DFT results

DFT (PBE) gives monoclinic GaCuSiO4 in Cc ((001) plane strained biaxially by -1.5%) an average volume per atom of 11.6 Å^3/atom.
PET-OMAD-S (machine-learned potential) gives orthorhombic ordered Zr0.2Hf0.8N in Immm an average volume per atom of 11.5 Å^3/atom.
revPBE predicts that orthorhombic AlIn2As2Sb in Imm2 has an average volume per atom of 30.7 Å^3/atom.
DFT (PBE) gives C54 TiSi2 in Fddd (-1.5% biaxial strain in the (010) plane) an average volume per atom of 13.8 Å^3/atom. In experiments on unstrained TiSi2 (Fddd), the volume is 14.14 Å³/atom (diffraction).